{"formula": "Al5AsSe4", "sg": "Immm", "xc": "optB88-vdW", "cell volume per atom [Å3/atom]": 20.2}
{"formula": "CdVO₃", "sg": "P1̄, No. 2", "xc": "rev-vdW-DF2", "cell volume per atom [Å3/atom]": 14.3, "experiment": "CdVO3 (Pnma): volume 13.39 Å³/atom (diffraction)"}
{"formula": "Ga₂TeS", "sg": "P2/m, No. 10", "xc": "r2SCAN+D3(BJ)", "cell volume per atom [Å3/atom]": 26.0}
{"formula": "Sc₂GaBN₄", "sg": "P1, No. 1", "xc": "DFT-PBEsol", "remark": "doubtful: a reported test of magnetic order or of stability may not show what is said of it", "cell volume per atom [Å3/atom]": 11.7}
{"formula": "NiPtSi₄", "sg": "P4/mmm, No. 123", "xc": "DFT (r2SCAN)", "cell volume per atom [Å3/atom]": 14.5}
{"formula": "Mn₄IrPt₃Sn₄", "sg": "P4̄3m, No. 215", "xc": "TM", "cell volume per atom [Å3/atom]": 19.2}
{"formula": "Ca₄Zn₃In", "sg": "I4/mmm, No. 139", "xc": "DFT-PBEsol", "cell volume per atom [Å3/atom]": 24.6}
{"formula": "Ta₃NbCo₁₂", "sg": "Im3̄m, No. 229", "xc": "MACE-MPA-0 (machine-learned potential)", "cell volume per atom [Å3/atom]": 12.2}
{"formula": "Pd₄NiIn₅", "sg": "P4/mmm, No. 123", "xc": "DFT (r2SCAN)", "cell volume per atom [Å3/atom]": 17.0}
{"formula": "V6CrGa", "sg": "Pm-3", "xc": "hybrid DFT (HSE06)", "cell volume per atom [Å3/atom]": 12.9}
{"formula": "CoNi₂", "sg": "C2/c, No. 15", "xc": "MEAM (force field)", "cell volume per atom [Å3/atom]": 11.0}
{"formula": "Mg₂HfZrNi₄", "sg": "Cmmm, No. 65", "xc": "DFT (r2SCAN)", "cell volume per atom [Å3/atom]": 14.9}